Calculated properties

Compound & Symmetry & Case & Functional & Remark & Result & experimental value \\
\hline
Zr2Ta3Al & Cmmm, no. 65 & - & GGA-PBEsol & - & E_f 0.0 eV atom⁻¹ & - \\
HgHf2Ti & P4/mmm, no. 123 & on the lattice of MgHf2Ti & DFT-LDA & doubtful & DOS within ~0.2 eV of EF 0.766 states/eV per atom & - \\
NbWSSe3 & P3m1, no. 156 & -1.6% biaxial strain in the (0001) plane & rVV10 & - & DOS within ~0.2 eV of EF 0.550 states/eV per atom; strain energy 7.226 meV per atom; average in-plane stress (tensile positive) -3.373 GPa & - \\
Ba2SrZn & P4mm & - & GGA-PBEsol & - & orientation-averaged ρλ product 17.75 10⁻¹⁶ Ω m²; resistivity–mean free path product in the basal plane 16.25 10⁻¹⁶ Ω m²; ρ0λ along c 21.78 10⁻¹⁶ Ω m²; νH 0.205; speed of sound (longitudinal, polycrystalline) 2.565 km s⁻¹; vt (polycrystal) 1.563 km s⁻¹ & - \\
chalcopyrite CdGeAs2 & I-42d, no. 122 & - & DFT-LDA & without LO-TO splitting & highest-frequency Γ mode without LO–TO splitting 265 cm-1 & highest zone-centre phonon 274 cm⁻¹ (at room temperature, by Raman scattering, on a slice of an ingot) \\
VZr2Se5S & Cm, no. 8 & - & DFT-LDA & - & net magnetization 0.1 μB per atom & - \\
ZnGa2SiAs4 & I-42m, no. 121 & -1% biaxial strain in the (100) plane & HISS & - & calculated energy band gap 2.1 eV & - \\
MnAlSn & I4mm, no. 107 & - & PET-OMat-S (machine-learned potential) & - & bulk modulus K 143 GPa & - \\
CaMgS2 & Cmcm & - & GGA-PBEsol & - & effective mass of electrons 0.56 m0 & - \\
Ca4MgSe5 & R-3m, no. 166 & - & SevenNet-l3i5 (machine-learned potential) & - & E_f -1.8 eV atom⁻¹ & - \\
CuAu2NiIn & P3m1 & - & r²SCAN & - & min. optical phonon freq. at Γ (imag. as negative) 67.48 cm-1 & - \\
B2GaAl2N5 & I-4m2, no. 119 & - & r²SCAN & - & min. optical phonon freq. at Γ (imag. as negative) 166.0 cm-1; direction-averaged optical dielectric constant 4.707; directionally averaged long-wavelength refractive index 2.170; birefringence n∥ − n⊥ relative to the optic axis 0.002 & - \\
Cd2Zn3S4Se & I-4m2 & - & r²SCAN & - & effective mass of electrons 0.17 m0 & - \\
Cd2HgCu2S5 & R3m & - & MACE-MPA-0 (machine-learned potential) & - & bulk modulus K 55 GPa & - \\
CaTaVO6 & Cm & - & DFT-LDA & doubtful: it includes the strain energy of another functional's geometry & ΔH_mix relative to CaV2O6 (C2/m) and CaTa2O6 (C2/m) 7.721 meV per atom & - \\
BeAg2GeS4 & I-42m, no. 121 & - & HSE & - & E_f -0.5 eV atom⁻¹ & - \\